Formula	Symmetry	Case	Functional	Cell volume per atom [Å3/atom]	expt.
ZrPtSe4	P-3m1, no. 164	+0.8% biaxial strain parallel to (0001)	PBE+D3(BJ)	22.5	-
Ta2O5	Cmmm	+1% biaxial strain in the (100) plane	r²SCAN	14.0	unstrained Ta2O5 (Pmmm): volume = 12.73 Å³/atom (diffraction)
PtNiGeSi	Pm, no. 6	under an applied pressure of 2.5 GPa	LDA	13.6	-
Ba2Zr2N3F3	P4mm, no. 99	-	PBE	17.6	-
Sc5GaN6	C2/m	-	PET-MAD-S 1.6+D3(BJ) (machine-learned potential)	10.9	-
ScTiBiAlO6	R3	+0.8% biaxial strain in the (0001) plane	PBEsol	11.4	-
zinc-blende CdTe	F-43m	-	r²SCAN	35.3	volume = 34.01 Å³/atom (diffraction)
Al2PSb	R3m, no. 160	under an applied pressure of 1 GPa	MACE-MPA-0 (machine-learned potential)	24.4	-